First-principles data

1. 3C-elemental silver: PET-OMAD-S (machine-learned potential) cell volume per atom 16.6 Å³/atom; vs expt.: volume 16.87 Å³/atom (diffraction)
2. MgZnO2 (Pmma): HSE06@PBE calculated bandgap 3.28 eV; vs expt.: Mg0.5Zn0.5O (alloy): band gap 4.5 eV (film)